First-principles data

inverse spinel Mg2TiO4 in Imma, point defect Mg_Ti^×, 28-atom cell
functional: GGA-PBE
total spin moment ms of the cell: 1.999 μ_B
maximum local spin moment: 0.274 μ_B

TiSnSe4 in P-3m1
functional: PBE+D3(BJ)
near-Fermi-level density of states (DOS, window half-width ≈ 0.4 eV): 0.278 states/eV per atom

Bi2GaSbTe6 in Cm
functional: r²SCAN
D_calc: 6.818 g/cm³
average nearest-neighbor distance ⟨dNN⟩: 2.877 Å
length of lattice vector a: 18.73 Å
cell parameter along the b axis: 4.346 Å
c-axis length: 8.338 Å
∠(a, c) of the conventional cell: 99.25 deg

Ru3IrO8 in Cmmm, point defect Cr_Ru (site 2 of 2), 1 in 6
functional: GGA-PBE
length of lattice vector a: 6.394 Å
cell parameter along the b axis: 6.393 Å
c-axis length: 6.233 Å
average of the 6 shortest interatomic distances from the doping site: 1.948 Å
ΔV/V (per-atom volumes): -0.992 %

LiMnO2 in P2/c, Sn substituting for Mn, 1 in 8
functional: GGA-PBEsol
remark: doubtful: the moment doesn't fit the electron count, so bands are partly filled on this k-mesh
total spin moment ms of the cell: 3.525 μ_B
maximum local spin moment: 3.692 μ_B

Si3C(11-20) surface in P3m1, 5.1 Å film
functional: GGA-PBEsol
vacuum work function: 5.19 eV

HfMoN2 in P-6m2, (11-20) surface, 5.9 Å film
functional: GGA-PBE
remark: doubtful: it includes the strain energy of another functional's geometry
surface energy γ: 2.26 J m⁻²

CdCl2 in R-3m, two-dimensional (2D) nanosheet, 2 layers
functional: PBE0@PBE
calculated min. direct gap: 5.814 eV
expt.: bulk CdCl2 (R-3m): band gap = 6.4 eV (single crystal, near-normal-incidence reflectance)

rock-salt InP(001) surface in Fm-3m, 13.7 Å film
functional: GGA-PBEsol
vacuum work function: 4.64 eV
expt.: InP (zincblende, F-43m): work function = 4.65 eV (5e+15 carriers per cm³, 300 K, n-type, photoemission)

Rh3Co4Ru5 in C2
functional: GGA-PBE
total magnetic moment per atom: 0.39 μB/atom

CdHgZn3S5(11-20) surface in R3m, 3.9 Å film
functional: r²SCAN
conduction band minimum below the vacuum level: 3.69 eV

β-HGaO2 in Pmn21, point defect Ge_Ga, 1 in 8
functional: PBEsol+D3
remark: doubtful: it includes the strain energy of another functional's geometry
ΔE_sub: 2.36 eV

MgH2WO5 in P-1
functional: MACE-MPA-0 (machine-learned potential)
compression modulus: 56 GPa

monoclinic Ga2S3 in Cc
functional: PBE+D3(BJ)
compression modulus: 41 GPa
expt.: bulk modulus = 47 GPa (powder, high-pressure X-ray diffraction)

cuprite-type Ag2O
functional: PBE+D4
calculated band gap: 0.00 eV
expt.: band gap = 1.2 eV (300 K)

LaSe in Immm
functional: GGA-PBEsol
near-Fermi-level density of states (DOS, window half-width ≈ 0.4 eV): 0.571 states/eV per atom
unscreened plasma energy averaged over polarisation directions: 5.550 eV
directionally averaged resistivity–mean free path product: 11.61 10⁻¹⁶ Ω m²

ordered Ga0.5Al0.5N in P3m1
functional: r²SCAN
calculated band gap: 3.42 eV

In2TeSe in R3m
functional: PBE+D3(BJ)
length of lattice vector a: 4.179 Å
c-axis length: 25.36 Å
D_calc: 5.664 g/cm³
average nearest-neighbor distance ⟨dNN⟩: 2.753 Å
avg. interlayer spacing: 8.455 Å

YLuO3 in P-3m1
functional: GGA-PBEsol
length of lattice vector a: 3.584 Å
c-axis length: 11.42 Å

wolframite-type MgWO4(001) surface in P2/c, 9.9 Å film
functional: r²SCAN
remark: doubtful: it includes the strain energy of another functional's geometry
surface energy γ: 1.30 J m⁻²

Sb2Te3 in R-3m, sheet, 3 layers
functional: HSE
conduction band minimum below the vacuum level: 4.27 eV

ordered Hf0.125Zr0.875N in C2/m, point defect C_N (site 3 of 3), 6.25% C
functional: GGA-PBE
near-Fermi-level density of states (DOS, window half-width ≈ 0.4 eV): 0.313 states/eV per atom

Nb, point defect W_Nb, 1 in 32
functional: GGA-PBEsol
remark: doubtful
near-Fermi-level density of states (DOS, window half-width ≈ 0.4 eV): 1.312 states/eV per atom

ordered MoTe0.5S1.5, two-dimensional (2D) nanosheet
functional: RPBE
hole effective mass mh* harmonically averaged over directions: 0.694 m0